{"formula": "wurtzite indium arsenide", "sg": "P6_3mc", "case": "under uniaxial strain of -2% in the [1-100] direction", "xc": "GFN1-xTB (tight binding)", "volume per atom [Å³/atom]": 27.9, "experimental value": "unstrained InAs (F-43m): volume = 27.79 Å³/atom (diffraction)"}
{"formula": "orthorhombic CuCo2Ge2", "sg": "Pmma", "case": "(100) in-plane biaxial strain of -0.8%", "xc": "DFT (PBE)", "volume per atom [Å³/atom]": 12.8}
{"formula": "orthorhombic PTaF8", "sg": "Cmmm", "case": "1.5 GPa", "xc": "PBE+D3(BJ)", "volume per atom [Å³/atom]": 14.2}
{"formula": "YO", "sg": "F-43m", "case": "+2% biaxial strain in the (110) plane", "xc": "CHGNet 0.3.0 (machine-learned potential)", "volume per atom [Å³/atom]": 18.4}
{"formula": "cubic Pr (praseodymium)", "sg": "Fm-3m", "xc": "MACE-MPA-0 (machine-learned potential)", "volume per atom [Å³/atom]": 36.3, "experimental value": "Pr (P63/mmc): volume = 34.51 Å³/atom (diffraction)"}
{"formula": "hexagonal RuBC", "sg": "P-6m2", "xc": "DFT (PBE)", "remark": "not the ground state", "volume per atom [Å³/atom]": 9.0}
{"formula": "Th2SbN2", "sg": "I4/mmm", "xc": "r²SCAN+SOC", "volume per atom [Å³/atom]": 22.7, "experimental value": "volume = 22.25 Å³/atom (diffraction)"}
{"formula": "cubic LiPtIn2", "sg": "Fm-3m", "xc": "vdW-DF", "volume per atom [Å³/atom]": 19.4}